Computed values

TaTiSi4 in Amm2, biaxial ε_∥ = +1.5%, (001) plane by LDA → average volume per atom 14.2 A^3/atom
TaNi3 in Pmmn, +0.5% uniaxial strain along [001] by SevenNet-0 (machine-learned potential) → average volume per atom 12.3 A^3/atom [experimental value: unstrained TaNi3 (Pmmn): volume = 12.22 Å³/atom (diffraction)]